Simulation summary

InCrF4 in P-43m
functional: DFT (LDA)
electronic density of states near the Fermi level (within about 0.2 eV): 0.950 states/eV per atom
degree of spin polarisation around E_F: 100 %
maximum spin magnetic moment on a single atom: 2.972 Bohr magnetons

Sc2InN3 in #164
functional: DFT (PBEsol)
electron effective mass: 0.52 m_e

HgTe in #194
functional: PBE+D3
remark: doubtful
electronic density of states near the Fermi level (within about 0.2 eV): 0.244 states/eV per atom

SbTaF8 in #65
functional: PBE+D3(BJ)
mean atomic volume: 14.7 Å³ per atom

GeSe, 2D sheet, uniaxially strained by +2.4% along a shortest lattice vector
functional: HSEsol
ionization potential (IP): 4.69 eV

beta-Si3N4 in P63/m
functional: rSCAN
remark: doubtful: it includes the strain energy of another functional's geometry
relative energy vs. the Fd-3m polymorph: -157.4 meV per atom

SiGe in #8
functional: GFN1-xTB (tight binding)
mean atomic volume: 23.1 Å³ per atom

SmCoNi3C in P6/mmm
functional: DFT (PBE)
unit-cell edge length a: 5.057 Å
unit cell dimension c: 6.798 Å

rock-salt FeN, in the VN lattice
functional: PW91
net magnetic moment μ: 1.23 μB/atom

HfSiO4 in I41/amd
functional: PET-OMat-S (machine-learned potential)
mean atomic volume: 11.0 Å³ per atom
experimental value: volume = 10.73 Å³/atom (diffraction)

NaYAsBr in #160, ε_biax = +2% in the (0001) plane
functional: DFT (PBE)
calculated band-gap energy: 2.27 eV

FeNiF4 in Cmmm
functional: SevenNet-0 (machine-learned potential)
Hill-averaged shear modulus G_H: 28.95 GPa
Hill Young's modulus E_H: 79.96 GPa

cuprite-type Ag2O
functional: HSE06+D3(BJ)
calculated minimum direct energy gap: 1.120 eV
experimental value: band gap = 1.2 eV

Al2PAs in #160, ε_biax = -1.2% in the (11-20) plane
functional: PBE+D3(BJ)
E(ε) − E(0): 3.235 meV per atom
mean in-plane stress σ_∥ (positive = tensile): -1.993 GPa

half-Heusler ZrPdSn
functional: DFT (PBEsol)
lowest zone-center optical phonon frequency (negative if imaginary): 176.3 cm^-1
birefringence Δn (n_e − n_o): 0.000

TaTiGe2Si2 in #22
functional: PW91
remark: doubtful: it includes the strain energy of another functional's geometry
ΔH_f: -0.37 eV atom⁻¹